compound	symmetry	system	experiment	functional	remark	result
Li2PtOsO6	R-3	-3% biaxial strain in the (0001) plane	-	DFT (LDA)	-	density of states within about 0.2 eV of the Fermi energy 0.405 states/eV per atom
InAl$_5$P$_2$As$_4$	Pmm2	(010) biaxial strain, ε$_∥$ = +2.4%, ε$_⊥$ = 0	-	DFT-PBEsol	-	hole conductivity effective mass (directional harmonic mean) 0.216 m_e; strain energy per atom 13.64 meV/atom; average in-plane normal stress (+ tensile, − compressive) 3.851 GPa
Mg2Zn4S5Se	P3m1	-	-	MS2	doubtful: it includes the strain energy of another functional's geometry	ΔH$_f$ -0.98 eV atom⁻¹
ZrTiS$_2$Se$_2$	-	isolated sheet, uniaxial Δa/a$_0$ = +1%, with a the shortest lattice vector	-	GFN1-xTB (tight binding)	-	computed minimum direct band gap 0.225 eV
Hf$_2$ZrTiSi$_4$	Pm	-	-	DFT-PBEsol	-	ΔH$_f$ -0.90 eV atom⁻¹
BaFe$_2$P$_2$	I4/mmm	(100) biaxial strain, ε$_∥$ = -3%, ε$_⊥$ = 0	-	PET-OMat-S (machine-learned potential)	-	strain energy per atom 21.88 meV/atom; average in-plane normal stress (+ tensile, − compressive) -6.752 GPa
MnFeCoNi	Pmm2	+0.8% biaxial strain parallel to (001)	unstrained MnFeCoNi (fcc, Fm-3m): saturation moment per atom 0.19 μB (as-cast, not at 0 K)	DFT-PBEsol	-	total magnetic moment per atom 0.91 μB/atom
RbKAl$_2$H$_8$	Cmmm	-	-	HSE06+D3(BJ)	-	computed electronic band gap 3.38 eV
nickel (Ni)	Fm-3m	-	ordered moment 0.6 μB (for Ni, reduced to saturation at 0 K)	SCAN	-	density of states within about 0.2 eV of the Fermi energy 1.107 states/eV per atom; Fermi velocity averaged over the Fermi surface 3.848 10⁵ m/s; DOS spin polarization near E$_F$ -75.47 %; largest single-site spin moment (m$_{max}$) 0.886 μB
ZrGeSi$_4$N$_8$	R3m	-1% biaxial strain parallel to (11-20)	-	SevenNet-l3i5+D3(BJ) (machine-learned potential)	-	strain energy per atom 3.014 meV/atom; average in-plane normal stress (+ tensile, − compressive) -5.172 GPa
CsCl-type ScIr	-	-	volume 16.48 Å³/atom (diffraction)	LAK	-	cell volume per atom 17.1 Å^3/atom
ZnCdGaSc$_3$O$_8$	R3m	at the lattice parameters of ZnCdGaAl$_3$O$_8$	-	r²SCAN+D3(BJ)	-	effective mass of electrons 0.41 m_e
Au$_3$Cu$_3$In$_2$	Amm2	-	-	DFT (LDA)	-	ΔH$_f$ -0.05 eV atom⁻¹
Y$_3$TaO$_7$	Cmmm	-	-	DFT-PBE	-	ΔH$_f$ -3.39 eV atom⁻¹
potassium hexafluoroantimonate(V) (KSbF$_6$)	P4$_2$/mcm	P = 10 GPa	KSbF6 (P42/mcm) at ambient pressure: a = 5.16, c = 10.07 Å (single crystal, single-crystal X-ray diffraction); KSbF6 (cubic, Ia-3) at ambient pressure: density 3.457 g/cm³	DFT-PBEsol	-	a 4.953 angstrom; c 8.749 angstrom; density 4.253 g/cc; average distance from each atom to its closest neighbor 1.941 angstrom; min. Sb–1NN distance 1.876 angstrom; first-shell Sb bond distance (max.) 1.909 angstrom
Mg3ZnO4	Pmm2	+1.5% biaxial strain in the (010) plane, other dimensions held	-	DFT-PBEsol	-	strain energy per atom 4.410 meV/atom; average in-plane normal stress (+ tensile, − compressive) 4.376 GPa
HgBa$_2$CoO$_4$	P4/mmm	-	-	DFT-PBEsol	-	density of states within about 0.2 eV of the Fermi energy 0.358 states/eV per atom; DOS spin polarization near E$_F$ -49.91 %; largest single-site spin moment (m$_{max}$) 1.627 μB
rock-salt gallium(III) phosphide	Fm-3m	-	GaP (F-43m): bulk modulus 88.3 GPa	MACE-MPA-0 (machine-learned potential)	-	compression modulus 92 GPa
β-FeB	Pnma	+1.6% biaxial strain in the (001) plane	FeB (Pnma): a = 5.505 Å (powder XRD, on the paper's own axes); unstrained FeB (Pnma): density 6.75 g/cm³	DFT-PBEsol	-	a 5.442 angstrom; cell length b 2.986 angstrom; c 3.922 angstrom; density 6.946 g/cc; average distance from each atom to its closest neighbor 1.957 angstrom; min. B–1NN distance 1.804 angstrom
CsAg2In2As3	P-4m2	-	-	DFT-PBEsol	-	cell volume per atom 26.1 Å^3/atom
MgMnTe$_2$	P3m1	-	-	DFT (LDA)	not the ground state	total magnetic moment per atom 1.25 μB/atom
TaNb$_2$HfC$_3$	R3m	-	-	DFT-PBE	-	ΔH$_f$ -0.65 eV atom⁻¹
CdSn$_3$O$_4$	-	isolated sheet	-	PW91	-	computed minimum direct band gap 1.795 eV
LiLaSnP$_2$	Pmmm	-	-	LDA (VWN)	-	density of states within about 0.2 eV of the Fermi energy 0.300 states/eV per atom